Computed values

Crystal & Symmetry & System & Functional & Remark & Result & observed \\
\hline
(10-10)-oriented Re3Co surface & P6_3/mmc & 9.2 Å thin film & GGA-PBE & doubtful: it includes the strain energy of another functional's geometry & surface formation energy 3.14 J m⁻² & - \\
(001)-oriented CuSe2 surface & Pa-3 & 6.1 Å thin film & PET-OMat-S (machine-learned potential) & - & surface formation energy 0.11 J m⁻² & - \\
PbSb2O6-type CaSb2O6 & P-31m & - & MACE-MPA-0+D3(BJ) (machine-learned potential) & - & E_form -2.17 eV per atom & - \\
AlH3 & Pnnm & - & HSE06@PBE & - & calculated lowest direct bandgap 4.423 eV & AlH3 (R-3c): optical gap = 3.72 eV (powder, UV-vis diffuse reflectance absorption edge) \\
ZrO2 & Pca2_1 & neutral vacancy on the Zr sublattice, calculated in a cell of 24 atoms & GGA-PBEsol & - & calculated max. energy gap near EF 3.315 eV; calculated HOMO-LUMO gap 0.000 eV & ZrO2 (phase not stated): band gap = 5.8 eV (gate oxide) \\
W3HfS8 & P-6m2 & Nb atom occupying a W lattice site (site 2 of 2), 1-in-9 replacement & PET-OMat-S (machine-learned potential) & doubtful: it includes the strain energy of another functional's geometry & substitution energy E_sub -0.95 eV & - \\
Si2CGe & P3m1 & - & GGA-PBE & doubtful: it includes the strain energy of another functional's geometry & E_form 0.36 eV per atom & - \\
Zr2Nb3SiCN3 & Cm & neutral vacancy on the Nb sublattice (5-fold site), calculated in a cell of 30 atoms & GGA-PBE & - & density of states within about 0.4 eV of the Fermi energy 0.368 states/eV per atom & - \\
Hf2CN & R-3m & neutral N on the C site, calculated in a cell of 28 atoms & GGA-PBEsol & - & average outward relaxation of the first-neighbor shell around the defect 0.013 angstrom; maximum displacement of a host atom from its unrelaxed position 0.014 angstrom & - \\
(100)-oriented WMoIn2As2 surface & C2/m & 14.0 Å thin film & GGA-PBEsol & - & density of states within about 0.2 eV of the Fermi energy 0.653 states/eV per atom & - \\
NiS & P-3m1 & neutral vacancy on the Ni sublattice, 36-atom supercell, Ni-rich conditions & GGA-PBE & - & formation enthalpy 0.01 eV & - \\
RuRhAl2 & P4/mmm & - & GGA-PBEsol & - & E_form -0.89 eV per atom & - \\
(100)-oriented SnSi2CGe2 surface & I-4m2 & 5.5 Å thin film & GGA-PBE & doubtful: it includes the strain energy of another functional's geometry & surface formation energy 0.50 J m⁻² & - \\
(11-20)-oriented Sc3InN4 surface & R-3m & 6.5 Å thin film & GGA-PBE & - & ionization energy 4.02 eV & - \\
(111)-oriented vacancy-ordered double perovskite Rb2PdCl6 surface & - & 5.7 Å thin film & SCAN & - & electron affinity 5.21 eV & - \\
PtF4 & Fdd2 & - & GGA-PBE & - & V/N 13.7 Å3/atom & volume = 12.71 Å³/atom (293 K, diffraction) \\
LaZnSbS & P4/nmm & Sr substituting for La, 1 in 8 & AM05 & doubtful: it includes the strain energy of another functional's geometry & substitution energy E_sub 1.21 eV & - \\
spinel CdCr2S4 & - & neutral vacancy on the Cr sublattice, calculated in a cell of 28 atoms & GGA-PBE & - & calculated HOMO-LUMO gap 0.000 eV & - \\
In4P3As & Amm2 & neutral In on the P site (site 2 of 2), 32-atom host supercell, chemical potentials taken from the elemental phases & MACE-MPA-0 (machine-learned potential) & - & formation enthalpy 1.56 eV & - \\
InGa5Al2As8 & Pm & - & PET-OMat-S (machine-learned potential) & - & Voigt–Reuss–Hill shear modulus 35.66 GPa; Young's modulus E in the Hill approximation 89.02 GPa; maximum phonon frequency at Γ (simulation cell) 349.8 cm⁻¹; mixing enthalpy with respect to Pm Ga3AlAs4 and Pm In3AlAs4 6.962 meV per atom & - \\
Li4Si2PN3 & Amm2 & - & vdW-DF-cx & - & V/N 17.2 Å3/atom & - \\
(010)-oriented FeCu4Al5 surface & C2/m & 6.0 Å thin film & GGA-PBEsol & - & density of states within about 0.2 eV of the Fermi energy 0.535 states/eV per atom; spin polarization around the Fermi energy -22.46 %; highest spin magnetic moment among all atomic sites 1.944 μ_B & - \\
KLiTaNbO6 & R3 & - & GGA-PBEsol & - & CBM effective mass 1.17 m0 & - \\
(001)-oriented NbIrGe surface & Pnma & 11.2 Å thin film & GGA-PBE & - & surface formation energy 2.29 J m⁻² & - \\
1T-SnSe2 & - & nanosheet, thickness of 2 layers & DFT-LDA & - & orientationally averaged effective hole mass (harmonic average) 0.313 m0 & - \\
Mo3Re & Pm-3n & - & RPBE & - & V/N 16.0 Å3/atom & - \\
TlI & Cmcm & sheet, 2 layers & r2SCAN+rVV10 & - & calculated lowest direct bandgap 2.734 eV & bulk TlI (Cmcm): band gap = 2.87 eV (single crystal, 2 K, polarised reflectance) \\
GaAlAsSb & R3m & neutral vacancy on the Al sublattice, +0.8% biaxial strain in the (0001) plane of the ordered structure, 28-atom supercell, referenced to the pure elements & PBE+D4 & doubtful & formation enthalpy 2.94 eV & - \\
delafossite CuInO2 & R-3m & Pb substituting for Cu, 1 in 7 & PET-MAD-S 1.6 (machine-learned potential) & - & substitution energy E_sub 0.40 eV & - \\
HfNb2CN2 & P-3m1 & Zr atom occupying a Nb lattice site, Zr doping level: 25% & r²SCAN & - & density of states within about 0.4 eV of the Fermi energy 0.309 states/eV per atom & - \\
SnGeS2Se2 & Pm & nanosheet, 1 ML & PBE+D3(BJ) & doubtful & electron affinity 5.70 eV & - \\
SnGe4SiN8 & C2/m & neutral Si on the Ge site (4-fold site), calculated in a cell of 28 atoms & AM05 & - & calculated max. energy gap near EF 1.279 eV; calculated HOMO-LUMO gap 1.279 eV & - \\